First-principles data

Formula	Symmetry	System	Method	Remark	Calculated band-gap energy [eV]	measured
ordered Hf0.5Zr0.5O2	Pmmn	-0.75% (001) biaxial strain	GLLB-SC	-	7.45	-
Ga2AlBN4	Pm	-	PBE	-	2.74	-
BiVO4	Cmmm	-	WC	-	0.00	-
CaMgAsCl	Pmm2	-	LDA	-	0.00	-
TiGe	P63/mmc	starting from the NiAs-type structure	WC	-	0.00	-
Ba2MnVO6	Pmm2	-	r²SCAN	-	0.00	-
GdFeO3-type BaZrS3	-	(100) biaxial strain, ε_∥ = +3%, ε_⊥ = 0	r²SCAN	-	1.15	unstrained BaZrS3 (Pnma): band gap = 1.78 eV (powder, diffuse reflectance)
ordered Si0.5Sn0.25Ge0.25	P31m	-	r²SCAN	-	0.46	-
Hf2TiTaO8	P2	-	WC	-	0.00	-
Sn2Si4C3Ge3	P3m1	-0.8% [1-100] uniaxial strain	r²SCAN	-	0.00	-
Al2Zr2O7	C2/m	-	HSE06@PBE	-	5.54	-
ordered Hg0.25Zn0.75S	Pm	+1% (010) biaxial strain	HSE06@PBE	-	2.06	-
SnO2	P6222	-	SCAN	-	2.53	SnO2 (P42/mnm): band gap = 3.47 eV (298 K)
cubic perovskite BaTiO3	-	-	RPBE	-	1.86	band gap = 3.41 eV (thermal gap from high-temperature equilibrium conductivity (above 600 C), conductivity minimum vs PO2)
Li2PbHfSe4	Pmm2	3 GPa	LDA	doubtful: the gap is so narrow that the bands may be crossed or inverted	0.08	-
ordered AlP0.5As0.5	P3m1	+1.5% (0001) biaxial strain	HSE06@PBE	-	2.09	-
Li2O	Fm-3m	+1.6% (111) biaxial strain	PBEsol	-	4.77	unstrained Li2O (Fm-3m): band gap = 8.0 eV
ordered W0.5Mo0.5O3	P21	-	PBE0@PBE	-	3.53	-
SrPbZr2O6	P4/mmm	-	PBE0@PBE	-	5.27	-
CdMn2O4	Fddd	-	HSEsol	-	2.85	-
ordered W0.25Mo0.75SSe	P3m1	-1% (0001) biaxial strain	r2SCAN+rVV10	-	0.83	-
CdCl2	Pnnm	-	PBEsol	-	2.61	CdCl2 (phase not stated): band gap = 6.7 eV (35 K, approximate, onset of interband transition above exciton peak, reflectance)
ZrBr4	P2/c	+3% biaxial strain in the (001) plane	optB86b-vdW	-	2.80	-
Ba2SrZr3O9	Pmm2	-	r²SCAN	-	3.68	-
In4P3Sb	Cm	-	PBEsol	-	0.00	-
Ga2AlSb3	Pm	+1% uniaxial strain along [001]	HSE06@PBE	-	0.86	-
Pb3Ti2SnO9	Cm	-3% [001] uniaxial strain	HSEsol	-	3.39	-
GaAlSe3	C2/m	-	HSE06@PBE	-	0.86	-
YNbO4	P-4m2	20 GPa	PBE0	-	3.81	YNbO4 (monoclinic fergusonite, C2/c) at ambient pressure: band gap = 4.55 eV (powder, UV-vis diffuse reflectance)
InSb	Pmmn	-	PBEsol+D3	-	0.00	InSb (sphalerite, F-43m): band gap = 0.18 eV (at Γ)
Li2PdBr4	P4/mmm	-	HSE06@PBE	-	1.77	-
Sr2GaNbO6	P4/mmm	strained +2.4% in shear between [100] and [001]	HSE06@PBE	-	2.83	unstrained Sr2GaNbO6 (I4/m): band gap = 3.8 eV (powder, diffuse reflectance)